Simulation summary

When SnSe (Fm-3m) is measured, the volume is 27.27 Å³/atom (diffraction). rock salt SnSe [Fm-3m, No. 225] was studied in PET-OMat-S (machine-learned potential), where its volume equals 27.8 A^3/atom. Within rev-vdW-DF2, In2SeS [Pm, No. 6] is found to have a volume of 28.5 A^3/atom. Within PBEsol+D3(BJ), rock salt BiLu [Fm-3m, No. 225] (+0.8% [111] uniaxial strain) is found to have a volume of 27.6 A^3/atom. NiFe4Mn3 [C2/m, No. 12] was studied in DFT (PBEsol), where its volume equals 11.0 A^3/atom. CoFe2Mn [C2/m, No. 12] (-2.4% [100] uniaxial strain) was studied in MEAM (force field), where its volume equals 11.6 A^3/atom. Within DFT (PBE), Mg2SiGeO6 [R3, No. 146] is found to have a volume of 9.4 A^3/atom. ZnCd3Te2Se2 [Cmm2, No. 35] (-0.75% [010] uniaxial strain) was studied in PET-OMAD-S (machine-learned potential), where its volume equals 29.4 A^3/atom. Within PET-OMat-S (machine-learned potential), Pt3FeNi4 [I4/mmm, No. 139] is found to have a volume of 12.9 A^3/atom. MoW2NbS8 [P3m1, No. 156] was studied in GFN1-xTB (tight binding) (remark: doubtful: it relaxed to a cell whose proportions differ from the given one's by over 8%), where its volume equals 17.0 A^3/atom. GeSiO4 [Cmmm, No. 65] (+3% [010] uniaxial strain) was studied in DFT-LDA, where its volume equals 8.6 A^3/atom. When ZrSiO4 (I41/amd) is measured, the volume is 10.94 Å³/atom (diffraction). Within DFT (PBEsol), ZrSiO4 [F-43m, No. 216] is found to have a volume of 23.4 A^3/atom. Within SevenNet-l3i5 (machine-learned potential), Cu4CoNiSn2 [Amm2] (-1.2% uniaxial strain along [001]) is found to have a volume of 13.7 A^3/atom.